We ran PBEsol on monoclinic SnCd₆S₃Se₄ in Cm, #8 and found that its density ρ is 6.573 g/cc, its mean distance to the closest neighbouring atom is 2.740 Å, its lattice constant a is 17.15 Å, its cell length b is 3.960 Å, its lattice parameter c is 9.669 Å and its ∠(a, c) of the conventional cell is 112.0 °.

When ZrTi2MoN4 in R3m (-1.5% biaxial strain in the (0001) plane) is calculated with r2SCAN, the elastic strain energy is 6.729 meV atom⁻¹ and the avg. in-plane stress (+ = tension) is -6.698 GPa.

When tetragonal intermetallic AgCrRh₂ in P4/mmm, #123 is calculated with r2SCAN (remark: doubtful: a missing or small moment may come from starting with too little spin, or none), the mean atomic volume is 14 Å^3/atom.

When Ti2MnRu3 in P4/mmm is calculated with mBEEF (remark: doubtful: it includes the strain energy of another functional's geometry), the E_form is -0.6 eV atom⁻¹.

We ran mBEEF on MgS in Cmcm and found that its calculated Eg^dir is 4.248 eV.

When orthorhombic C₂H₆Cl₅TaS in Cmc2₁, #36 is calculated with DSH, the calculated Eg^dir is 5.124 eV.

We ran WC on orthorhombic intermetallic Ca₃Zn₃Cd in Imm2, #44 and found that its E_form is -0.2 eV atom⁻¹.

We ran rev-vdW-DF2 on trigonal lead cadmium bromide Pb₂CdBr₆ in P3̄1m, #162 (under uniaxial strain of -1.5% in the [112̄0] direction) and found that its elastic strain energy is 0.642 meV atom⁻¹ and its uniaxial tensile stress (negative in compression) is -0.361 GPa.

We ran AM05 on orthorhombic calcium magnesium lead phosphide CaMgPb₂P₄ in Aem2, #39 (remark: doubtful: it includes the strain energy of another functional's geometry) and found that its ΔE relative to the I4̄ configuration is 19.12 meV atom⁻¹.

We ran PBEsol on trigonal Cs₆OTe₂ in P3̄m1, #164 (at 0.5 GPa) and found that its calculated band gap is 1.9 eV.

When orthorhombic intermetallic LaOsAl₄ in Pmma, #51 (+2.4% (010) biaxial strain) is calculated with r2SCAN, the density of electronic states g(E) within roughly 0.4 eV on either side of the Fermi level is 0.377 states/eV per atom and the avg. in-plane stress (+ = tension) is 3.268 GPa.

We ran PBEsol on monoclinic iron aluminum oxide FeAlO₄ in P2₁/c, #14 (remark: not the ground state) and found that its total magnetic moment per atom is 0.5 μB per atom.

When tetragonal intermetallic Ti₄Pt₅Pd in P4/mmm, #123 is calculated with PBEsol, the E_form is -0.8 eV atom⁻¹.

We ran r2SCAN on Hf3PbO in Cmcm (-1% biaxial strain in the (010) plane) and found that its density of electronic states g(E) within roughly 0.2 eV on either side of the Fermi level is 0.500 states/eV per atom and its avg. in-plane stress (+ = tension) is -1.974 GPa.

We ran HSE06+D3 on orthorhombic NOCl in Pnma, #62 (at 2 GPa) and found that its calculated Eg^dir is 2.867 eV.

When Ir6Al5Si in Cmmm is calculated with r2SCAN, the E_form is -0.9 eV atom⁻¹.

We ran r2SCAN on guanajuatite (Bi₂Se₃) (under uniaxial strain of -0.75% in the [010] direction) and found that its me* is 0.29 mₑ. As measured, unstrained Bi2Se3 (R-3m) has an electron mass of 0.155 m_e.

We ran vdW-DF-cx on trigonal iridium cobalt lead oxide IrCoPbO₆ in P3̄1m, #162 and found that its total magnetic moment per atom is 0.0 μB per atom.

We ran r2SCAN on D03 SnCu₃ (at 16 GPa) and found that its mean atomic volume is 13 Å^3/atom. As measured, SnCu3 (Cmcm) at ambient pressure has a volume of 14.29 Å³/atom (293 K, diffraction).

We ran PBEsol on Pb4Cd2Se5Te in P-3m1 and found that its second-order elastic constant C33 is 81.88 GPa, its second-order elastic constant C44 is 35.43 GPa, its Hill-averaged Poisson ratio is 0.299, its longitudinal sound velocity vl (polycrystalline) is 3.380 km s⁻¹, its transverse wave speed cT in a polycrystalline solid is 1.810 km s⁻¹ and its θD from the mean sound velocity is 200.6 K.

When triclinic C₁₀H₈Br₂F₂Sb₂Pd in P1̄, #2 is calculated with rVV10, the mean atomic volume is 13 Å^3/atom.

When tetragonal intermetallic MoSn₄ in I4̄2m, #121 is calculated with PET-OMat-S (machine-learned potential), the compression modulus is 77 GPa.

We ran PBEsol on SnGe2SiS8 in P-4 and found that its density ρ is 3.155 g/cc, its mean distance to the closest neighbouring atom is 2.209 Å, its lattice constant a is 5.601 Å, its lattice parameter c is 9.203 Å and its average nearest-neighbor distance at the 2-coordinate S site is 2.258 Å.

We ran PBEsol on tetragonal ZrRb₂ClBr₅ in I4mm, #107 and found that its mean atomic volume is 33 Å^3/atom.